Computed values

PBE+D3(BJ) predicts that WReSe₄ (space group P2₁/m) (external pressure of 6 GPa) has a mean atomic volume of 18.5 Å3/atom.
PBE predicts that Au₃AsSe₄ (space group I4̄2m) has a mean atomic volume of 26.5 Å3/atom.
PBEsol predicts that MoNiSi (space group F4̄3m) has a mean atomic volume of 14.2 Å3/atom.
r2SCAN+D3(BJ) predicts that demicheleite-(I) (BiSI) (space group Pnma) (uniaxial strain ∥ [100]: -3%) has a mean atomic volume of 30.6 Å3/atom. In the lab, unstrained BiSI (Pnma) shows a volume of 29.62 Å³/atom (diffraction).
PBE predicts that zinc-blende WN has a mean atomic volume of 12.7 Å3/atom. In experiments on WN (P-6m2), the volume is 10.23 Å³/atom (diffraction).
revPBE predicts that ilmenite-type SnMnO3 (space group R-3) (at 5 GPa) has a mean atomic volume of 12.3 Å3/atom. When SnMnO3 (R-3) at ambient pressure is measured, the volume is 12.02 Å³/atom (diffraction).
MACE-MPA-0 (machine-learned potential) gives RhNi (space group R3̄m) a mean atomic volume of 12.9 Å3/atom.
LDA gives graphite (C) (space group P6₃/mmc) a mean atomic volume of 8.6 Å3/atom. Experiment gives C (P63/mmc) a volume of 8.82 Å³/atom (diffraction).
r2SCAN gives antifluorite K₂Se a mean atomic volume of 37.8 Å3/atom. In the lab, K2Se (Fm-3m) shows a volume of 37.69 Å³/atom (diffraction).
MACE-MPA-0 (machine-learned potential) gives stannite Cu₂HgSiTe₄ (-3.6% biaxial strain parallel to (001)) a mean atomic volume of 28.3 Å3/atom.
PBEsol predicts that Cs2Pt (space group P63/mmc) (remark: doubtful) has a mean atomic volume of 35.5 Å3/atom.
revPBE gives NiAl₂ (space group P2₁/m) a mean atomic volume of 13.8 Å3/atom.
LDA gives AgLiS (space group Cmcm) (+2% biaxial strain in the (010) plane) a mean atomic volume of 17.5 Å3/atom.
AM05 gives VPbS₂ (space group P6₃/mmc) a mean atomic volume of 19.7 Å3/atom.
MACE-MPA-0 (machine-learned potential) predicts that K₃CoF₆ (space group Fm3̄m) (+3% biaxial strain parallel to (001)) has a mean atomic volume of 18.6 Å3/atom.
PET-OMat-S (machine-learned potential) gives NaAuCl₂ (space group Amm2) a mean atomic volume of 23.2 Å3/atom.
PET-OMat-S+D3(BJ) (machine-learned potential) predicts that YLuAl₂O₆ (space group P3̄m1) (external pressure of 10 GPa) has a mean atomic volume of 10.9 Å3/atom.
GFN1-xTB (tight binding) gives zinc-blende GaN (space group F-43m) a mean atomic volume of 12.9 Å3/atom. When GaN (P63mc) is measured, the volume is 11.52 Å³/atom (diffraction).
rSCAN predicts that wurtzite InSb (+3.6% biaxial strain parallel to (112̄0)) has a mean atomic volume of 37.1 Å3/atom. In experiments on unstrained InSb (F-43m), the volume is 33.98 Å³/atom (diffraction).
PET-OMAD-S (machine-learned potential) predicts that PbSiS₄ (space group I4̄) (external pressure of 1.5 GPa) has a mean atomic volume of 23.3 Å3/atom.
r2SCAN predicts that TlAlPAs (space group Pmm2) has a mean atomic volume of 24.9 Å3/atom.
r2SCAN gives W2CO (space group Cc) (at 2 GPa) a mean atomic volume of 10.5 Å3/atom.
PET-OMAD-S (machine-learned potential) gives Zr₃Ga₂ (space group P4/mbm) (+0.75% biaxial strain parallel to (001)) a mean atomic volume of 19.5 Å3/atom. When unstrained Zr3Ga2 (P4/mbm) is measured, the volume is 19.94 Å³/atom (diffraction).
r2SCAN predicts that vacancy-ordered double perovskite Rb2ZrCl6 (space group Fm-3m) has a mean atomic volume of 29.4 Å3/atom. In the lab, it shows a volume of 29.29 Å³/atom (diffraction).